DFT results

| formula | symmetry | experiment | method | result |
|---|---|---|---|---|
| Ta6AlSiC4 | P-6m2 | - | DFT-r2SCAN | volume 13.0 Å³/atom |
| hexagonal Ni2In | P6_3/mmc, hexagonal | volume 13.56 Å³/atom (diffraction) | WC | volume 13.6 Å³/atom |
| BaZrPt4 | F-43m | - | DFT-PBEsol | formation energy -0.54 eV/atom |
| Eu2Bi2O5 | P2_1/c, monoclinic | - | PBE+U | volume 17.8 Å³/atom |